Calculated properties

Crystal  Symmetry  System  Method  Average volume per atom [Å^3/atom]  experimental value
Sr₅CoP₄  No. 12  -  r2SCAN  29.4  -
Ir₂WO₇  No. 47  -  r2SCAN+rVV10  13.3  -
FeCoIrPt  No. 123  -  r2SCAN  13.3  -
SrCuZnF₇  No. 62  -  r2SCAN  12.5  -
Zn₃GaN₃  No. 160  -  r2SCAN  11.6  -
LiSr₈Ti₄Os₃O₂₄  No. 221  -  r2SCAN+U  12.1  -
Li₃LaAs₂  No. 186  -  r2SCANh  20.5  -
Ni₂HfO₄  No. 62  -  r2SCAN+U  10.0  -
VPd₂Cu  No. 139  -  r2SCAN  13.8  -
Mg₃Co₄Ge₃  No. 11  -  r2SCAN  14.4  -
ZrMo₂O₇  No. 65  -  r2SCAN+rVV10  12.9  -
Co₂Al₂Si  No. 116  -  r2SCAN  12.4  -
Sc₃Nb₂Ge₃  No. 193  -  r2SCAN  18.5  -
Rh₂SbTe₆  No. 29  spin polarization neglected  r2SCAN+rVV10  26.9  -
Cu₅Co₁₃O₂₄  No. 8  -  r2SCAN+U  9.3  -
SnMo2O5  P-1  -  r2SCAN+rVV10  14.1  -
Fe₃IrPd₂  No. 123  -  r2SCAN  13.6  -
CoAu₂Te₅  No. 10  -  r2SCAN+rVV10  27.0  -
V2NiH6  Cm  no spin  r2SCAN  6.1  -
Pr₃Ni₄As₄  No. 71  -  r2SCAN  18.4  -
Ni₂Fe₂O₃(TeO₃)₂  No. 150  -  r2SCAN+U+rVV10  12.9  -
MnPdSb6  Pn-3  -  r2SCAN+rVV10  26.1  -
Hf₂PNSe  No. 164  -  r2SCAN+rVV10  17.6  -
GeC (germanium carbide)  No. 12  -  r2SCAN+rVV10  16.8  -
NaFeSe₂  No. 156  -  r2SCAN  24.2  -
AlGe₁₂  No. 215  spin polarization neglected  r2SCAN  22.7  -
BaSr2Mn4Cd2As4  I4/mmm  -  r2SCAN  24.6  -
Cr₄GaGeC₂  No. 194  -  r2SCAN  12.0  -
Mg₂VO₃  No. 12  -  r2SCAN+U  9.6  -
BiNbSe₄  No. 143  -  r2SCAN+rVV10  26.0  -
TeF₄ (tellurium tetrafluoride)  No. 76  -  r2SCAN+rVV10  20.8  TeF4 (P212121): volume 16.07 Å³/atom (diffraction)
Nb₂VN₃  No. 194  -  r2SCAN  10.2  -